MgZnO2 (R3m, No. 160) by GLLB-SC → theoretical smallest valence-to-conduction band gap at the same k-point 3.864 eV [lab value: MgZnO2 (alloy, P63mc): band gap 4.5 eV (film)]